Calculated properties

compound; symmetry; system; expt.; functional; computed widest gap near the Fermi level [eV]; computed gap between filled and empty levels [eV]
WMoS2Se2; P3m1; Te substitutional on S (Te_S) (next to 3 Mo), substituted fraction x = 1/8; WMoS2Se2 (alloy, P63/mmc): optical gap = 1.74 eV (nanostructure, UV-Vis absorbance); HSE06@PBE; 1.216; 1.216
zinc tin diphosphide; P-4m2; -; ZnSnP2 (chalcopyrite, I-42d): band gap = 1.6 eV; DFT-PBEsol; 0.430; 0.430
MgPb3O4; P4mm; -; -; DFT-HSE06; 2.466; 2.466
MgCdZn2O4; Pm; Ga substitutional on Zn (Ga_Zn) (site 2 of 2), substituted fraction x = 1/8; -; DFT-PBE; 0.835; 0.000